{"compound": "Ta2PtAl3", "space_group": "P63/mmc", "method": "HSE06", "volume per atom [A^3/atom]": 15.4}
{"compound": "BaSrWMoO8", "space_group": "I-4", "method": "GGA-PBEsol", "volume per atom [A^3/atom]": 15.4}
{"compound": "Mg3ZnZr4Rh4", "space_group": "I4mm", "method": "r²SCAN", "volume per atom [A^3/atom]": 17.6}
{"compound": "Ba4PBr5", "space_group": "Immm", "method": "PET-OMat-S (machine-learned potential)", "volume per atom [A^3/atom]": 41.3}
{"compound": "MgNi2Ga", "space_group": "P4/mmm", "method": "r²SCAN+rVV10", "volume per atom [A^3/atom]": 12.7}
{"compound": "Mo4Ir3Rh", "space_group": "I4/mmm", "method": "PET-OMAD-S (machine-learned potential)", "volume per atom [A^3/atom]": 14.5}
{"compound": "ordered W0.25Mo0.75N", "space_group": "Pmm2", "method": "GGA-PBEsol", "volume per atom [A^3/atom]": 9.9}
{"compound": "Si4Ge2SnC", "space_group": "Cm", "method": "GGA-PBEsol", "volume per atom [A^3/atom]": 19.7}
{"compound": "Cd2Zn5Se7", "space_group": "R3m", "method": "GGA-PBEsol", "volume per atom [A^3/atom]": 23.9}
{"compound": "BaCoPtP2", "space_group": "I-4m2", "method": "LDA", "volume per atom [A^3/atom]": 18.3}
{"compound": "SrPdP", "space_group": "I41md", "system": "-0.5% uniaxial strain along [100]", "method": "r²SCAN", "volume per atom [A^3/atom]": 21.6}
{"compound": "CaMn2P2", "space_group": "P-3m1", "system": "+1.5% axial strain in the [0001] direction", "method": "SevenNet-l3i5 (machine-learned potential)", "volume per atom [A^3/atom]": 17.0}
{"compound": "Sr2Bi2S7", "space_group": "Imma", "method": "r²SCAN", "volume per atom [A^3/atom]": 26.5}
{"compound": "Hf2Nb2CN2", "space_group": "Imm2", "method": "HSE06", "volume per atom [A^3/atom]": 12.7}
{"compound": "AgZnVS4", "space_group": "I-4", "method": "GGA-PBEsol", "volume per atom [A^3/atom]": 21.8}
{"compound": "SrCuGe3", "space_group": "I4mm", "method": "LDA", "volume per atom [A^3/atom]": 18.9}
{"compound": "YZrB4", "space_group": "P6/mmm", "method": "PET-OMAD-S (machine-learned potential)", "volume per atom [A^3/atom]": 10.9}
{"compound": "SbF3", "space_group": "Ama2", "system": "at 2 gigapascals", "method": "r²SCAN+D3(BJ)", "volume per atom [A^3/atom]": 14.6, "experiment": "SbF3 (Ama2) at ambient pressure: volume = 16.76 Å³/atom (diffraction)"}
{"compound": "HgNi", "space_group": "Pm-3m", "method": "r²SCAN", "volume per atom [A^3/atom]": 15.0, "experiment": "HgNi (P4/mmm): volume = 13.99 Å³/atom (diffraction)"}
{"compound": "In2Al2PAs3", "space_group": "P-4m2", "method": "BEEF-vdW", "volume per atom [A^3/atom]": 25.9}
{"compound": "ordered Rb0.5Li0.5Br", "space_group": "Immm", "system": "at 1.5 gigapascals", "method": "WC", "volume per atom [A^3/atom]": 28.6, "experiment": "Rb0.5Li0.5Br (Cmcm) at ambient pressure: volume = 31.56 Å³/atom (diffraction)"}
{"compound": "KN3", "space_group": "R-3m", "method": "GGA-PBEsol", "volume per atom [A^3/atom]": 20.0, "experiment": "KN3 (I4/mcm): volume = 16.62 Å³/atom (diffraction)"}
{"compound": "TiRh", "space_group": "P2/m", "method": "GGA-PBEsol", "volume per atom [A^3/atom]": 14.4, "experiment": "TiRh (P4/mmm): volume = 14.60 Å³/atom (diffraction)"}
{"compound": "Y2RuFeZn", "space_group": "Imm2", "method": "r²SCAN", "volume per atom [A^3/atom]": 19.8}
{"compound": "In2Ga2AlP5", "space_group": "Imm2", "method": "PET-OMAD-S+D3(BJ) (machine-learned potential)", "volume per atom [A^3/atom]": 21.6}
{"compound": "MgLaAgP2", "space_group": "P3m1", "method": "PET-OMAD-S (machine-learned potential)", "volume per atom [A^3/atom]": 21.3}
{"compound": "BaOs2O6", "space_group": "P-31m", "method": "HSE06", "volume per atom [A^3/atom]": 15.0}
{"compound": "PbBiO2I", "space_group": "I4mm", "method": "HSE06", "volume per atom [A^3/atom]": 22.6}
{"compound": "Nb2Ni3RhAl6", "space_group": "I4mm", "method": "SG4", "volume per atom [A^3/atom]": 13.5}
{"compound": "MoN", "space_group": "P63/mmc", "system": "(11-20) in-plane biaxial strain of +2.4%", "method": "r²SCAN", "volume per atom [A^3/atom]": 10.3, "experiment": "unstrained MoN (P63mc): volume = 10.01 Å³/atom (diffraction)"}
{"compound": "Y3O4Br", "space_group": "P4/mmm", "method": "MACE-MPA-0 (machine-learned potential)", "volume per atom [A^3/atom]": 17.6}
{"compound": "CaBeF4", "space_group": "I41/a", "method": "SevenNet-0 (machine-learned potential)", "volume per atom [A^3/atom]": 11.2}